[HSE06+D3] In2GaSiS3 in P-3m1: magnetic moment = 0.0 μB per atom
[HSE06 hybrid DFT] rhombohedral ordered Mg₀.₅Cd₀.₅Te₂ in R-3: calculated VBM–CBM gap = 1.4 eV
[r2SCAN+rVV10] rhombohedral CsMo₂O₆ in R3m: calculated VBM–CBM gap = 0.2 eV
[Boltzmann equation in PET-OMat, on a structure that the potential relaxed and DFT didn't] rhombohedral KNiAlP₂O₈ in R3, temperature: 300: MLIP-BTE ⟨κ_lat⟩ at 300 K = 1.76 W/m·K, largest eigenvalue of the κl tensor at 300 K (MLIP + BTE) = 2.43 W/m·K, Boltzmann-transport lattice thermal conductivity κl along the poorest-conducting direction at 300 K from a machine-learned force field = 0.42 W/m·K, highest-to-lowest directional ratio of lattice thermal conductivity κl at 300 K obtained by solving the BTE with a machine learning potential (MLP) = 5.73, orientation-averaged phonon thermal conductivity at 300 K excluding phonon-isotope scattering (BTE with MLIP force constants) = 1.77 W/m·K, phonon ⟨Γ/ω⟩ at 300 K (MLIP, BTE) = 3.62 %
[Boltzmann transport with scattering in proportion to the density of states (r2SCAN's bands fitted to HSE06's, with spin-orbit coupling)] tetragonal CdAs₂ in I4₁22, temperature: 900, bands: hse06, doping: 19: S (ne = 10¹⁹ cm⁻³, T = 900 K, τ⁻¹ ∝ DOS) = -253 μV/K, S (p = 10¹⁹ cm⁻³, T = 900 K, 1/τ ∝ DOS) = 358 μV/K
[r2SCAN, with a whole hole] O3-type NaCoO₂, element: O, hole: whole: first inflection point of the O K-edge with a full core hole = 530.5 eV, photon energy of the first O K-edge NEXAFS peak (FCH) = 530.9 eV, full-core-hole (FCH) O 1s photoabsorption cross section at the lowest-energy peak = 1.539 Mb, O K-edge XAS energy at maximum intensity, E_max (FCH) = 530.9 eV
[r2SCAN meta-GGA] monoclinic NaCaTiV₃Co₄Sb₆ in Pm: magnetic moment = 0.0 μB per atom
[r2SCAN meta-GGA] monoclinic ordered Ga₀.₅Al₀.₅F₃ in C2/m: elastic shear modulus = 56 GPa, E = 122 GPa
[r2SCAN+rVV10] monoclinic Na₁₂Bi₄O₁₁ in Cm: formation energy = -1.5 eV/atom
[an independent-particle absorption spectrum (r2SCAN, shifted to HSE06's gap)] orthorhombic Pb₂ZnO₃ in Cmc2₁: calculated absorption onset relative to the band gap = 0.05 eV, birefringence at a wavelength of 589 nm = 0.045, RI at 589 nm = 2.22
[an optimally tuned hybrid with spin-orbit coupling] orthorhombic VReN₄H₄ in Pmma: calculated VBM–CBM gap = 1.9 eV
[r2SCAN meta-GGA] rhombohedral Na₄GaVO₄ in R-3m: bulk modulus K = 60 GPa
[vdW-DF-cx] rhombohedral Y₂SbTe₄ in R-3m: magnetic moment = 0.0 μB per atom
[G0W0 with the Bethe-Salpeter equation (from r2SCAN)] α-MoO₃: G0W0-BSE energy of the first direct exciton = 3.65 eV, Eb (lowest singlet exciton, G0W0 QP levels) = 0.96 eV
[r2SCAN meta-GGA] monoclinic Ta₂Nb₄C₅N in C2/m: crystallographic density Dx = 10.02 g/cc, decomposition energy ΔEd (compound minus competing phases) = 37 meV per atom, cohesive energy of the solid = 7.79 eV/atom, DOS(EF) = 0.31 per eV per atom
[Boltzmann equation in PET-MAD, on a structure that the potential relaxed and DFT didn't, with Ca's mass set to 173] monoclinic Ca₂SiO₄ in P2₁/c, temperature: 300, mass of: Ca, mass: 173.0: mean phonon thermal conductivity at 300 K from ML-potential Boltzmann transport with mass substitution on one element = 1.93 W/m·K, lattice thermal conductivity along the most conductive direction at 300 K from the Boltzmann transport equation (machine-learned potential, atomic mass of one element changed) = 2.13 W/m·K, lowest directional κL at 300 K from the phonon Boltzmann transport equation using a machine-learning interatomic potential, with one element's mass modified = 1.66 W/m·K, κL,max/κL,min at 300 K with the mass of one element altered (MLIP, BTE) = 1.28, mean lattice thermal conductivity κl at 300 K from Boltzmann transport using an ML potential, with all elements monoisotopic and one assigned a different mass = 1.94 W/m·K, mean relative phonon linewidth at 300 K (BTE, machine-learning potential, one element's mass changed) = 3.07 %
[r2SCAN+rVV10] rhombohedral Sr₂HfSi₂O₈ in R-3m: minimum optical vibrational frequency = -157 cm-1, max. Gamma-point phonon frequency (incl. LO/TO splitting) = 1193 cm-1
[r2SCAN meta-GGA] rhombohedral LiIn₅P₄Te₂ in R3m: bulk modulus K = 38 GPa
[r2SCAN+rVV10] NaMgN in R3m, (11-20) surface: surface energy per unit area = 1.2 J m-2
[r2SCAN, with a core hole] cubic ZnSc₂₆N₂₇ in Fm-3m, element: Sc: mean Sc 2p3/2 BE (with core hole) = 397.92 eV, maximum Sc 2p3/2 BE difference between sites = 0.15 eV
[DFT (PBEsol)] cubic Ti₃Pt₂CuO in Fd-3m: elastic shear modulus = 87 GPa, E = 230 GPa
[r2SCAN+rVV10] In3GaSb4 in P-43m: bulk modulus K = 48 GPa
[r2SCAN+U] tetragonal Cu₃VO₄ in I-42m: crystallographic density Dx = 5.52 g/cc, decomposition energy ΔEd (compound minus competing phases) = 63 meV per atom
[r2SCAN meta-GGA] rhombohedral Zr₆TiN₆H₂ in R-3m: mean atomic volume = 11 Å³ per atom
[DFT (PBEsol)] trigonal CaSc₃V₂Mo₂C₈ in P3m1: crystallographic density Dx = 5.35 g/cc, decomposition energy ΔEd (compound minus competing phases) = 94 meV per atom, DOS(EF) = 0.37 per eV per atom
[r2SCAN+U] orthorhombic VO₂F in Cmcm: electronic contribution to the dielectric constant = 3.83, minimum optical vibrational frequency = 26 cm-1, max. Gamma-point phonon frequency (incl. LO/TO splitting) = 1142 cm-1, maximum principal refractive index n_max = 2.40, maximum principal value of the vanadium Born effective charge tensor = 8.11 e
[r2SCAN0] B4 MgO: calculated VBM–CBM gap = 6.4 eV [experimental value: MgO (rock salt, Fm-3m): band gap 7.83 eV]
[HSEsol] triclinic ordered Hg₁.₅Cd₀.₅GaSCl₃ in P-1 (remark: without LO-TO splitting): highest-frequency Γ mode without LO–TO splitting = 386 cm-1
[r2SCAN meta-GGA] normal spinel CoGa₂O₄: magnetic moment = 0.0 μB per atom
[HSE06 hybrid DFT] AlSbO4 in Cmmm, temperature: 300: lattice thermal conductivity along the c axis at 300 K (BTE, HSE06) = 58.49 W/m·K
[r2SCAN meta-GGA] rhombohedral GeBrCl in R3m: crystallographic density Dx = 3.61 g/cc, decomposition energy ΔEd (compound minus competing phases) = 75 meV per atom, cohesive energy of the solid = 2.85 eV/atom
[rev-vdW-DF2] tetragonal Ca₁₁Bi₂O₁₁ in I4/mmm: formation energy = -2.8 eV/atom